CsLuScCAs in P4mm (1:1 superlattice) was studied in DFT (PBEsol), where its volume equals 30.2 Å³ per atom. When ZrN (Fm-3m) is measured, the volume is 11.99 Å³/atom (diffraction). zirconium nitride in P63/mmc was studied in rev-vdW-DF2, where its volume equals 12.7 Å³ per atom. Within DFT (PBEsol), zinc-blende gallium antimonide is found to have a volume of 28.5 Å³ per atom. Ba2TaSnO6 in R-3m (2 + 2 superlattice) was studied in DFT (PBEsol), where its volume equals 14.9 Å³ per atom. MoGeSi in I4mm was studied in MACE-MPA-0 (machine-learned potential), where its volume equals 14.5 Å³ per atom. ordered ZnSe0.5S0.5 in P3m1 (4:4 superlattice) was studied in PET-OMAD-S (machine-learned potential), where its volume equals 20.8 Å³ per atom. Within PBE+D3(BJ), NbWSe2S2 in P3m1 (4:4 superlattice) is found to have a volume of 19.1 Å³ per atom. Al3Ga3P2As2Sb2 in Pm (1:1 superlattice) was studied in DFT (PBEsol), where its volume equals 23.9 Å³ per atom. BaSrZrSnO6 in Pmmm (1:1 superlattice) was studied in rigid-ion Morse (force field), where its volume equals 14.2 Å³ per atom. Within MACE-MPA-0 (machine-learned potential), ordered YTa0.5Nb0.5O4 in P1 (2:2 superlattice) is found to have a volume of 12.4 Å³ per atom. WMoS4 in P-6m2 was studied in SevenNet-0+D3(BJ) (machine-learned potential), where its volume equals 17.2 Å³ per atom. intermetallic Nb6IrAu in Pm-3 (1:1 superlattice) was studied in DFT-LDA, where its volume equals 16.9 Å³ per atom.